CdZnO2 (space group Pmn21), Fe substituting for Zn, 1 in 8 / HSE06 (remark: doubtful: the moment doesn't fit the electron count, so bands are partly filled on this k-mesh) / calculated widest gap near the Fermi level: 1.326 eV / calculated gap between filled and empty levels: 0.000 eV / net spin moment of the cell: 4.25 μB / largest spin moment on one atom: 3.766 μB
KYS2 (space group R-3m), S-site As, doped with 12.5% arsenic / PBE0 / calculated widest gap near the Fermi level: 1.942 eV / calculated gap between filled and empty levels: 0.000 eV / net spin moment of the cell: 1 μB / largest spin moment on one atom: 0.340 μB [measured: KYS2 (R-3m): optical gap 4.01 eV (at room temperature, from photoluminescence excitation spectra, on an Eu-doped single crystal)]
alpha-Ga2O3 (space group R-3c), neutral H interstitial, supercell size: 40 atoms / GGA-PBE / calculated widest gap near the Fermi level: 2.292 eV / calculated gap between filled and empty levels: 0.000 eV [measured: undoped Ga2O3 (α, corundum, R-3c): band gap 5.1 eV]
HfSi5C6 (space group Pm), C-site B (site 2 of 6), 1/12 substitution / HSE06 / calculated widest gap near the Fermi level: 1.239 eV / calculated gap between filled and empty levels: 0.000 eV